DFT results

tetragonal Mg2LaPt2 [I4/mmm] | r2SCAN+SOC | electronic DOS in a window of about ±0.2 eV centered on the Fermi energy: 0.434 states/eV per atom
trigonal diyttrium carbide (Y2C) [P-3m1] | r2SCAN+SOC | electronic DOS in a window of about ±0.2 eV centered on the Fermi energy: 0.862 states/eV per atom | average Fermi velocity: 2.245 10⁵ m/s | structural energy difference relative to the R-3m form: 30.33 meV per atom
hexagonal Mg2ZnS3 [P63/mcm] | PET-OMAD-S (machine-learned potential) | V/N: 18.5 Å³/atom
orthorhombic selenium dioxide (SeO2) [P212121] | PET-MAD-S 1.6 (machine-learned potential) | V/N: 15.2 Å³/atom [experiment: SeO2 (P42/mbc): volume 14.58 Å³/atom (139 K, diffraction)]
hexagonal LuTaP2 [P63/mmc] | HSE06 | stiffness matrix element C33: 241.5 GPa | stiffness matrix element C44: 113.1 GPa | polycrystalline Poisson's ratio ν (Hill average): 0.245 | longitudinal wave velocity of the polycrystalline aggregate: 5.219 km/s | polycrystalline shear wave velocity: 3.034 km/s | θD from elastic constants: 383.1 K
monoclinic B2AsP [Cm] | PET-OMAD-S (machine-learned potential) | highest Γ-point phonon frequency of the simulation cell: 752.8 1/cm | ΔE_mix vs. P63mc BAs and P63mc BP: 14.79 meV per atom
Zn4SeS3Br4 [P1] | PET-MAD-S 1.6+D3(BJ) (machine-learned potential) | V/N: 24.3 Å³/atom
Mg2RhAl2In [C2/m] | r²SCAN | V/N: 18.1 Å³/atom
cubic BaPt4Ga [F-43m] | r²SCAN | mass density: 14.13 g cm⁻³ | avg. NN distance rNN: 2.880 Å | a-axis lattice constant: 7.743 Å | ⟨dNN⟩ (Ga site, 16-fold coordination): 3.244 Å
monoclinic Cu2ZnGeS3Te [Cm] | r²SCAN | min. optical phonon freq. at Γ (imag. as negative): 72.10 1/cm
Bi2O2Se [I4/mmm], +1% biaxial strain in the (100) plane | LDA | calculated band-gap energy: 0.22 eV
monoclinic Sn2OH2 [C2/m], on the lattice of Sn2OF2 | rVV10 (remark: without LO-TO splitting) | maximum zone-center phonon frequency (no LO-TO splitting): 1212 1/cm